Computed values

Calculations on CaPbF4 (space group P4/nmm) with DFT (LDA) yield a calculated minimum direct energy gap of 4.086 eV.

Calculations on ordered CuIn0.5Al0.5O2 (space group P-3m1) with HSEsol yield a calculated minimum direct energy gap of 3.270 eV.

Calculations on pyrite-type titania (space group Pa-3) with DFT-HSE06 yield a calculated minimum direct energy gap of 3.184 eV. Experiment gives TiO2 (anatase, I41/amd) a smallest direct gap of 3.98 eV (experiment quoted from earlier work).

Calculations on Se2S (space group C2) (-1% isotropic strain within the (001) plane) with HSE06@PBE yield a calculated minimum direct energy gap of 1.583 eV.